First-principles data

Crystal; Space group; Case; Theory; Remark; Result; observed
monoclinic Bi₈Gd₄Li₂O₁₉; C2, no. 5; -; DFT (r2SCAN); -; "theoretical density 7.63 g/cm^3; energy relative to the most stable decomposition products 63 meV per atom; atomisation energy per atom 4.84 eV/atom"; -
trigonal HfN₃Ti₂(011̄2) surface; P3̄m1, no. 164; slab: large; RPBE; -; H adsorption energy (RPBE) -0.29 eV; -
Zn2GaO2N; Cmc21; (010) surface; RPBE; -; "H adsorption energy (RPBE) 0.19 eV; OH adsorption energy using the revised PBE functional of Hammer, Hansen and Nørskov 1.22 eV; ΔE(*H) − ΔE(*OH) (GGA-RPBE) -1.03 eV"; -
trigonal CsIr₃O₆; P3̄1m, no. 162; -; DFT (r2SCAN); -; "theoretical density 7.47 g/cm^3; energy relative to the most stable decomposition products 83 meV per atom; atomisation energy per atom 4.86 eV/atom; DOS at EF 0.70 per eV per atom"; -
cubic O₃Tl₂; -; -; DFT (r2SCAN); -; ΔHf -0.78 eV/atom; formation enthalpy = -390.6 kJ/mol, or -0.8097 eV/atom (298 K)
rhombohedral BiS₃Sc; R3c, no. 161; -; HSE06 with spin-orbit coupling; -; "Eg,dir − Eg (HSE06+SOC) 0.04 eV; HSE06 band gap reduction due to spin-orbit coupling 0.82 eV"; -
hexagonal BaPdS; P6₃/mmc, no. 194; -; DFT (r2SCAN); -; ΔHf -1.43 eV/atom; -
orthorhombic Al₃GaLi₂N₂O₄; Pmc2₁, no. 26; -; r2SCAN+rVV10; -; computed band gap Eg 3.84 eV; -
InHf4Sn2N3; R-3m; -; DFT (r2SCAN); -; "theoretical density 11.03 g/cm^3; energy relative to the most stable decomposition products 48 meV per atom; atomisation energy per atom 6.10 eV/atom; DOS at EF 0.28 per eV per atom"; -
SiSe2; I-42d; -; r2SCAN+rVV10; -; "theoretical density 4.03 g/cm^3; energy relative to the most stable decomposition products -500 meV per atom; atomisation energy per atom 3.91 eV/atom"; SiSe2 (phase not stated): density = 3.665 g/cm³, cohesive energy = 3.61 eV per atom (heats of formation)
cubic Lu₂O₁₂Si₃Sr₃; Ia3̄d, no. 230; site: Sr; an estimate of Ce³⁺'s light (PBEsol ΔSCF and a learned potential's force constants); -; "estimated Stokes shift for trivalent cerium 0.26 eV; estimated bandwidth of each component of the Ce³⁺ emission doublet at 300 K 216 meV"; -
cubic Ni₃O₈Pt; P4₃32, no. 212; -; r2SCAN+U; -; "theoretical density 6.34 g/cm^3; energy relative to the most stable decomposition products 119 meV per atom"; -
monoclinic Mg₂O₇V₂; C2/c, no. 15; -; DFT (r2SCAN); -; mean atomic volume 13.3 A^3/atom; Mg2O7V2 (P-1): volume = 12.13 Å³/atom (diffraction)
monoclinic C₃Hf₂N₂TiZr₂; C2/m, no. 12; -; DFT (r2SCAN); -; "ρ × λ 13.3 10⁻¹⁶ Ω m²; ρλ along the best axis 11.3 10⁻¹⁶ Ω m²; resistivity scaling figure of merit ρ0 × λ (worst axis) 15.1 10⁻¹⁶ Ω m²; current spin polarization (I_maj − I_min)/(I_maj + I_min) 0.00 %"; -
Rb7SrCe3GdS12; P2; (131) surface; r2SCAN+rVV10; may be polar; surface energy γ 0.48 J/m²; -
orthorhombic RhSr₃Zn₂; Pnma, no. 62; -; r2SCAN+rVV10; -; "elongation of the Wulff shape 1.37; ECS flatness 1; relative area of the most exposed facet family in the Wulff construction 53 %; area-averaged γ of the equilibrium crystal shape (ECS) 0.60 J/m²; formation energy at a particle size of 5 nm -0.140 eV/atom; particle sphericity from the Wulff construction 0.90"; -